Calculated properties

When MnWB (Pnma, orthorhombic) is calculated with r²SCAN, the V/N is 10.6 A^3/atom.
We ran r²SCAN on SrHfB2O6 (R-3, rhombohedral) and found that its V/N is 12.1 A^3/atom.
We ran r²SCAN on KCeGa8 (P4/mmm) and found that its V/N is 20.6 A^3/atom.
When GaTiZr (I4/mmm, tetragonal) is calculated with r²SCAN, the V/N is 18.7 A^3/atom.
When NiRuP (Pnma) is calculated with r²SCAN, the V/N is 11.7 A^3/atom.
When Be2PH (R-3m, rhombohedral) is calculated with r²SCAN, the V/N is 12.1 A^3/atom.
As measured, V2CoO6 (C2) has a volume of 11.12 Å³/atom (diffraction). We ran r²SCAN+U on V2CoO6 (C2/m, monoclinic) and found that its V/N is 25.5 A^3/atom.
We ran r²SCAN on FeTa2 (I4/mcm, tetragonal) and found that its V/N is 15.7 A^3/atom.
In the lab, FeNaO2 (Pna21) shows a volume of 13.60 Å³/atom (diffraction). We ran r²SCAN+U on FeNaO2 (Fd-3m, cubic) and found that its V/N is 18.7 A^3/atom.
When AgBaSb2 (P4/nmm, tetragonal) is calculated with r²SCAN, the V/N is 31.2 A^3/atom.
When FeMgNa2H6 (P-3m1, trigonal) is calculated with r²SCAN, the V/N is 11.3 A^3/atom.
We ran r²SCAN on La2Al3I12Br3 (R-3c) and found that its V/N is 39.6 A^3/atom.